Simulation summary

compound & symmetry & case & method & remark & result & lab value \\
\hline
Sc2Ni4Al3C3 & Cmcm & - & PBE & - & lattice parameter along the a axis 9.182 Å; lattice parameter b 5.337 Å; length of lattice vector c 11.91 Å & - \\
MoW$_2$NbS$_8$ & No. 44 & -4.5% uniaxial strain along [001] & PBE+D3(BJ) & - & lattice parameter along the a axis 3.231 Å; lattice parameter b 24.02 Å; length of lattice vector c 5.280 Å; ρ$_{calc}$ 6.589 g cm⁻³; mean nearest-neighbour distance 2.386 Å; distance from tungsten to the closest atom in its first coordination shell 2.379 Å & - \\
SnPbSSe & No. 6 & -1% biaxial strain in the (001) plane & rev-vdW-DF2 & - & lattice parameter along the a axis 4.336 Å; lattice parameter b 4.151 Å; length of lattice vector c 11.77 Å; ρ$_{calc}$ 6.849 g cm⁻³; mean nearest-neighbour distance 2.735 Å; distance from lead to the closest atom in its first coordination shell 2.818 Å & - \\
ordered Sn$_{0.3125}$Ge$_{0.6875}$ & No. 25 & +1.5% biaxial strain in the (010) plane & PBEsol & - & lattice parameter along the a axis 4.271 Å; lattice parameter b 16.70 Å; length of lattice vector c 6.043 Å; ρ$_{calc}$ 5.365 g cm⁻³; mean nearest-neighbour distance 2.531 Å; distance from tin to the closest atom in its first coordination shell 2.646 Å & - \\
CoLa$_2$O$_4$ & No. 139 & +2% biaxial strain in the (001) plane & PBEsol & - & lattice parameter along the a axis 3.842 Å; length of lattice vector c 12.46 Å; ρ$_{calc}$ 7.236 g cm⁻³; mean nearest-neighbour distance 2.117 Å; distance from cobalt to the closest atom in its first coordination shell 1.921 Å; longest Co–X distance (X = first-shell neighbor) 1.921 Å & - \\
ferroelectric lithium metaniobate & - & - & PBEsol & - & lattice parameter along the a axis 5.133 Å; length of lattice vector c 13.81 Å; ρ$_{calc}$ 4.673 g cm⁻³; mean nearest-neighbour distance 1.917 Å & a = 5.151, c = 13.874 Å (293 K, diffraction), density 4644 kg/m³ (single crystal, 277 K) \\
Co$_6$WTa & No. 123 & +1.6% biaxial strain in the (001) plane & r²SCAN & - & lattice parameter along the a axis 3.638 Å; length of lattice vector c 7.055 Å; ρ$_{calc}$ 12.77 g cm⁻³; mean nearest-neighbour distance 2.519 Å; distance from tungsten to the closest atom in its first coordination shell 2.503 Å; longest W–X distance (X = first-shell neighbor) 2.573 Å & - \\
indium aluminum gallium nitride In2AlGaN4 & Pm, No. 6 & - & PBE & - & lattice parameter along the a axis 5.414 Å; lattice parameter b 3.355 Å; length of lattice vector c 5.917 Å; ρ$_{calc}$ 5.908 g cm⁻³; mean nearest-neighbour distance 1.982 Å; β angle of the conventional unit cell 90.23 degrees & - \\
ordered Sn$_{0.5}$Ge$_{0.5}$Se & - & freestanding sheet & rev-vdW-DF2 & - & lattice parameter along the a axis 4.056 Å; lattice parameter b 4.444 Å; mean nearest-neighbour distance 2.633 Å; thickness excluding van der Waals radii 8.432 Å & - \\
TaNbO5 & Pm & at 6 GPa & r²SCAN & - & lattice parameter along the a axis 3.807 Å; lattice parameter b 3.824 Å; length of lattice vector c 6.740 Å; ρ$_{calc}$ 6.233 g cm⁻³; mean nearest-neighbour distance 1.905 Å & - \\
Mo$_3$TaS$_5$Te$_3$ & No. 6 & - & PBE+D3(BJ) & - & lattice parameter along the a axis 5.734 Å; lattice parameter b 3.214 Å; length of lattice vector c 13.04 Å; ρ$_{calc}$ 6.992 g cm⁻³; mean nearest-neighbour distance 2.495 Å; β angle of the conventional unit cell 90.32 degrees & - \\
BiSnCuAu & No. 156 & - & r²SCAN & - & lattice parameter along the a axis 4.389 Å; length of lattice vector c 5.332 Å; ρ$_{calc}$ 10.98 g cm⁻³; mean nearest-neighbour distance 2.707 Å & - \\
LiNaO$_8$Cl$_2$ & No. 38 & +2.4% biaxial strain in the (100) plane & PBE & doubtful & lattice parameter along the a axis 6.905 Å; length of lattice vector c 7.087 Å; longest Li–X distance (X = first-shell neighbor) 2.389 Å & - \\
CdSiN$_2$ & No. 160 & -1% biaxial strain in the (0001) plane & PBEsol & - & lattice parameter along the a axis 3.101 Å; length of lattice vector c 17.22 Å; ρ$_{calc}$ 5.853 g cm⁻³; mean nearest-neighbour distance 1.827 Å; distance from silicon to the closest atom in its first coordination shell 1.629 Å; longest Si–X distance (X = first-shell neighbor) 1.629 Å & - \\
PtCo$_2$Nb & No. 123 & -1% uniaxial strain along [110] & PBEsol & - & lattice parameter along the a axis 3.771 Å; length of lattice vector c 3.598 Å; ρ$_{calc}$ 13.17 g cm⁻³; mean nearest-neighbour distance 2.606 Å; distance from platinum to the closest atom in its first coordination shell 2.606 Å; longest Pt–X distance (X = first-shell neighbor) 2.681 Å & - \\
ZnMg$_5$O$_6$ & No. 65 & at 5 GPa & r²SCAN & - & lattice parameter along the a axis 4.172 Å; lattice parameter b 12.52 Å; length of lattice vector c 4.171 Å; ρ$_{calc}$ 4.312 g cm⁻³; mean nearest-neighbour distance 2.075 Å & - \\
WTi$_3$Si$_8$ & No. 38 & - & r²SCAN & - & lattice parameter along the a axis 7.132 Å; lattice parameter b 3.502 Å; length of lattice vector c 13.53 Å; ρ$_{calc}$ 5.428 g cm⁻³; mean nearest-neighbour distance 2.482 Å & - \\
Hf5GaSn3 & P63/mcm & -1% uniaxial strain along [1-100] & PBEsol & - & lattice parameter along the a axis 8.481 Å; length of lattice vector c 5.765 Å; ρ$_{calc}$ 12.11 g cm⁻³; mean nearest-neighbour distance 2.810 Å; distance from tin to the closest atom in its first coordination shell 2.912 Å; longest Sn–X distance (X = first-shell neighbor) 3.625 Å & unstrained Hf5GaSn3 (P63/mcm): a = 8.556, c = 5.786 Å (single crystal, single-crystal X-ray diffraction) \\
GaIn$_4$P$_2$As$_3$ & No. 160 & -0.5% biaxial strain in the (11-20) plane & PBEsol & - & lattice parameter along the a axis 4.172 Å; length of lattice vector c 51.11 Å; ρ$_{calc}$ 5.247 g cm⁻³; mean nearest-neighbour distance 2.535 Å; distance from phosphorus to the closest atom in its first coordination shell 2.489 Å; longest P–X distance (X = first-shell neighbor) 2.554 Å & - \\
WMoSSe3 & Pmn21 & -1% biaxial strain in the (010) plane & PBE+D3(BJ) & - & lattice parameter along the a axis 3.212 Å; lattice parameter b 12.67 Å; length of lattice vector c 5.558 Å; ρ$_{calc}$ 8.056 g cm⁻³; mean nearest-neighbour distance 2.481 Å; distance from tungsten to the closest atom in its first coordination shell 2.520 Å & - \\
antifluorite dipotassium hexabromorhenate & - & -1% biaxial strain in the (111) plane & PBE & not the ground state & lattice parameter along the a axis 10.60 Å; ρ$_{calc}$ 4.147 g cm⁻³; mean nearest-neighbour distance 2.796 Å; distance from potassium to the closest atom in its first coordination shell 3.729 Å; longest K–X distance (X = first-shell neighbor) 3.789 Å; out-of-plane strain normal to (111) 0.705 % & unstrained K2ReBr6 (J1_1 type, Fm-3m): density 4.4 g/cm³ (X-ray density); unstrained K2ReBr6 (face-centred cubic, Fm-3m): a = 10.38 Å \\
Ti5NbN6 & C2/m & -3% biaxial strain in the (001) plane & PBEsol & - & lattice parameter along the a axis 9.638 Å; lattice parameter b 2.905 Å; length of lattice vector c 8.509 Å; ρ$_{calc}$ 6.316 g cm⁻³; mean nearest-neighbour distance 2.061 Å; distance from niobium to the closest atom in its first coordination shell 2.134 Å & - \\
FePI & No. 31 & -2% uniaxial strain along [010] & PBEsol & - & lattice parameter along the a axis 3.571 Å; length of lattice vector c 5.872 Å; ρ$_{calc}$ 6.766 g cm⁻³; mean nearest-neighbour distance 2.348 Å; mean lateral strain ε$_{lat}$ 0.505 % & - \\
CrB$_3$P & No. 14 & - & PBE & - & lattice parameter along the a axis 6.453 Å; lattice parameter b 5.425 Å; length of lattice vector c 5.744 Å; β angle of the conventional unit cell 114.8 degrees & - \\
CdZnTe2 & R3m & -2.25% biaxial strain in the (0001) plane & LDA & - & lattice parameter along the a axis 4.278 Å; length of lattice vector c 21.96 Å; ρ$_{calc}$ 6.198 g cm⁻³; mean nearest-neighbour distance 2.626 Å; distance from cadmium to the closest atom in its first coordination shell 2.721 Å; longest Cd–X distance (X = first-shell neighbor) 2.751 Å & - \\
tetratantalum hafnium pentacarbide (HfTa$_4$C$_5$) & No. 71 & - & r²SCAN & - & lattice parameter along the a axis 3.178 Å; lattice parameter b 4.502 Å; length of lattice vector c 15.89 Å; ρ$_{calc}$ 14.06 g cm⁻³; mean nearest-neighbour distance 2.235 Å; distance from carbon to the closest atom in its first coordination shell 2.229 Å & - \\
AgO & P21/c & - & PBE & - & lattice parameter along the a axis 5.678 Å; lattice parameter b 3.755 Å; length of lattice vector c 5.582 Å; ρ$_{calc}$ 7.185 g cm⁻³; mean nearest-neighbour distance 2.073 Å; β angle of the conventional unit cell 105.8 degrees & density 7.44 g/cm³ (293 K) \\
CuMg$_2$O$_3$ & No. 71 & -0.8% uniaxial strain along [010] & PBE & - & lattice parameter along the a axis 3.027 Å; lattice parameter b 4.209 Å; length of lattice vector c 9.054 Å; ρ$_{calc}$ 4.612 g cm⁻³; mean nearest-neighbour distance 2.105 Å; distance from magnesium to the closest atom in its first coordination shell 2.105 Å & - \\
BiNb & No. 109 & -1.6% biaxial strain in the (001) plane & PBE & - & lattice parameter along the a axis 3.793 Å; length of lattice vector c 12.84 Å; ρ$_{calc}$ 10.86 g cm⁻³; mean nearest-neighbour distance 2.877 Å; distance from niobium to the closest atom in its first coordination shell 2.877 Å; longest Nb–X distance (X = first-shell neighbor) 2.881 Å & - \\
TiZrBa$_2$O$_6$ & No. 25 & +0.8% uniaxial strain along [100] & PBEsol & - & lattice parameter along the a axis 4.135 Å; lattice parameter b 8.094 Å; length of lattice vector c 4.153 Å; ρ$_{calc}$ 6.088 g cm⁻³; mean nearest-neighbour distance 2.142 Å; distance from oxygen to the closest atom in its first coordination shell 1.822 Å & - \\
ordered Hf$_{0.75}$Ti$_{0.25}$N & No. 12 & -1.5% biaxial strain in the (010) plane & PBE & - & lattice parameter along the a axis 10.34 Å; lattice parameter b 3.209 Å; length of lattice vector c 5.423 Å; ρ$_{calc}$ 11.98 g cm⁻³; mean nearest-neighbour distance 2.191 Å; distance from hafnium to the closest atom in its first coordination shell 2.186 Å & - \\
ScCu2InO4 & P2/m & - & PBEsol & - & lattice parameter along the a axis 5.664 Å; lattice parameter b 3.258 Å; length of lattice vector c 6.009 Å; ρ$_{calc}$ 5.521 g cm⁻³; mean nearest-neighbour distance 1.902 Å; β angle of the conventional unit cell 107.9 degrees & - \\